DFT results

Calculations on a freestanding sheet of WMoTe4 (tungsten molybdenum telluride) (biaxially strained in plane by +2.4%) with DFT-r2SCAN yield an energy relative to the unstrained cell of 13.90 meV/atom and a mean in-plane stress, positive in tension of 2.425 N/m.

Experiment gives unstrained ZrN (Fm-3m) a volume of 11.99 Å³/atom (diffraction). With DFT-r2SCAN, we obtain for rock salt ZrN (space group No. 225) ((001) biaxial strain, ε = +1.5%) a volume of 12.3 Å³ per atom.

Calculations on W3MoO12 (tungsten molybdenum oxide) (space group No. 25) ((001) biaxial strain, ε = +1.5%) with HSE06@PBE yield a theoretical smallest direct gap of 1.937 eV.

Calculations on α-CsPbCl3 with SevenNet-0 (machine-learned potential) yield a lowest optical phonon at the zone centre (negative if imaginary) of 20.59 cm⁻¹.

When unstrained Se (P3221) is measured, the volume is 27.10 Å³/atom (diffraction). With DFT (LDA), we obtain for trigonal Se (+1% strain applied along the [11-20] axis) (remark: doubtful: it relaxed to a cell whose proportions differ from the given one's by over 8%) a volume of 23.0 Å³ per atom.

Calculations on SnGe3Se2Te2 (space group No. 6) with DFT (LDA) yield a theoretical smallest direct gap of 0.623 eV.

With DFT-PBE, we obtain for WMo3Te8 (space group Pm) a theoretical band gap of 0.00 eV.

Calculations on BaSn2 (space group P-3m1) with PET-OMat-S (machine-learned potential) yield a bulk modulus of 29 GPa.